rev-vdW-DF2 run on monoclinic ordered Sn₀.₅Ge₀.₅SSe [#10] finished: formation energy from the elements = -0.28 eV per atom
DFT (PBE) run on orthorhombic ordered W₀.₅Mo₀.₅N [#38] finished: formation energy from the elements = -0.22 eV per atom
DFT (PBEsol) run on monoclinic ordered Sn₀.₂Ge₀.₂Si₀.₆ [#8] finished: formation energy from the elements = 0.08 eV per atom
DFT (PBEsol) run on V3GeS4O [P-6m2] (remark: doubtful: it includes the strain energy of another functional's geometry) finished: formation energy from the elements = -0.60 eV per atom
PET-MAD-S 1.6 (machine-learned potential) run on rhombohedral HfMoSiN [#160] finished: formation energy from the elements = -0.60 eV per atom
SevenNet-l3i5 (machine-learned potential) run on hexagonal ordered MnP₀.₅As₀.₅ [#187] finished: formation energy from the elements = -0.41 eV per atom
DFT-LDA run on rhombohedral GeIn₂Te₄ [#160] finished: formation energy from the elements = -0.23 eV per atom
DFT (PBE) run on Mg2CuO3 [Immm] finished: formation energy from the elements = -1.93 eV per atom
revTPSS run on tetragonal WGeO₄ [#119] (remark: doubtful: it includes the strain energy of another functional's geometry) finished: formation energy from the elements = -1.58 eV per atom
DFT (PBE) run on rhombohedral ordered RuGe₀.₂₅Si₀.₇₅ [#146] (remark: doubtful: it includes the strain energy of another functional's geometry) finished: formation energy from the elements = -0.50 eV per atom
DFT (PBEsol) run on SnSi4Ge5 [I-4m2] finished: formation energy from the elements = 0.06 eV per atom
PET-OMAD-S (machine-learned potential) run on trigonal GaSbBN₃ [#156] finished: formation energy from the elements = 0.05 eV per atom
DFT (PBE) run on HfZrO4 [Pc] finished: formation energy from the elements = -3.51 eV per atom
PET-OMAD-S+D3(BJ) (machine-learned potential) run on trigonal ordered GaSe₀.₅S₀.₅ [#164] finished: formation energy from the elements = -0.62 eV per atom
DFT (PBEsol) run on monoclinic NbZr₄HfN₆ [#8] finished: formation energy from the elements = -1.85 eV per atom
DFT (PBEsol) run on trigonal Ga₂InLuO₆ [#164] finished: formation energy from the elements = -2.31 eV per atom
revPBE run on trigonal MoHfN₂ [#164] (remark: doubtful: it includes the strain energy of another functional's geometry) finished: formation energy from the elements = -0.87 eV per atom
SevenNet-l3i5 (machine-learned potential) run on B20 manganese monosilicide finished: formation energy from the elements = -0.50 eV per atom [measured: formation enthalpy -14.48 kcal/mol (298 K)]
r2SCAN meta-GGA run on BaSr2O3 [P-3m1] finished: formation energy from the elements = -2.93 eV per atom
PET-OMat-S (machine-learned potential) run on monoclinic ordered Sc₀.₈Al₀.₂N [#12] finished: formation energy from the elements = -1.77 eV per atom
r2SCAN meta-GGA run on orthorhombic ordered Hf₀.₇₅Zr₀.₂₅N [#65] (remark: doubtful: it includes the strain energy of another functional's geometry) finished: formation energy from the elements = -1.99 eV per atom
PET-OMat-S (machine-learned potential) run on NiAuIn [P63/mmc] finished: formation energy from the elements = 0.02 eV per atom
DFT (PBEsol) run on tetragonal CoLa₂O₄ [#139] (remark: doubtful: it includes the strain energy of another functional's geometry) finished: formation energy from the elements = -2.68 eV per atom
vdW-DF run on β-silicon nitride [#176], initially P63/m finished: formation energy from the elements = -1.15 eV per atom [measured: formation enthalpy -828 kJ/mol (powder, 298.15 K, fluorine combustion calorimetry)]
r2SCAN+rVV10 run on tetragonal ordered PbS₀.₅Se₀.₅ [#99] (remark: doubtful: it includes the strain energy of another functional's geometry) finished: formation energy from the elements = -0.71 eV per atom
PW91 run on trigonal Al₃GaIn₂N₆ [#156] (remark: doubtful: it includes the strain energy of another functional's geometry) finished: formation energy from the elements = -0.42 eV per atom
DFT-LDA run on CdSnSeTe [P-6m2] finished: formation energy from the elements = -0.04 eV per atom
rSCAN run on rhombohedral SnRu₂PbO₆ [#146] (remark: doubtful: it includes the strain energy of another functional's geometry) finished: formation energy from the elements = -1.12 eV per atom
DFT-LDA run on Sc2InGaS6 [P-6m2] finished: formation energy from the elements = -1.28 eV per atom
PET-OMat-S (machine-learned potential) run on TaSi4C5 [R3m] finished: formation energy from the elements = -0.11 eV per atom
MACE-MPA-0 (machine-learned potential) run on monoclinic ordered Mg₀.₇₅Cd₀.₁₂₅Zn₀.₁₂₅O [#12] finished: formation energy from the elements = -2.42 eV per atom
MS2 run on SnZn2CdO4 [Pm] (remark: doubtful: it includes the strain energy of another functional's geometry) finished: formation energy from the elements = -1.18 eV per atom